Simulation summary

HSE06@PBE gives ordered In0.5Ga0.5S0.25Se0.75 (P3m1, No. 156) a calculated Eg^dir of 1.189 eV.
r2SCAN0 predicts that ordered Cd0.5Zn0.5O (Cm, No. 8) ((001) biaxial strain, ε = +1.5%) has a calculated Eg^dir of 2.433 eV.
rSCAN predicts that Sn5Si9 (R3m, No. 160) (remark: doubtful: the gap is so narrow that the bands may be crossed or inverted) has a calculated Eg^dir of 0.072 eV.
In the lab, unstrained GaSe (P63/mmc) shows a smallest direct gap of 1.97 eV (powder, diffuse reflectance). HSE06 gives beta-gallium selenide (P6_3/mmc, No. 194) ((0001) biaxial strain, ε = +2.4%) a calculated Eg^dir of 1.127 eV.
Measurements on unstrained MgO (Fm-3m) find a band gap of 7.8 eV (direct). WC predicts that wurtzite magnesium oxide (P6_3mc, No. 186) ((11-20) biaxial strain, ε = -1.5%) has a calculated Eg^dir of 3.399 eV.
HSE06 gives Al4PAs2Sb (Pmm2) a calculated Eg^dir of 1.427 eV.
HSE06@PBE predicts that CdZn5S4Se2 (P3m1) (-0.8% uniaxial strain along [1-100]) has a calculated Eg^dir of 2.241 eV.
HSE06 gives ordered LiGa0.5Al0.5Ge (R3m, No. 160) (+5.4% shear deformation between [11-20] and [0001]) a calculated Eg^dir of 0.489 eV.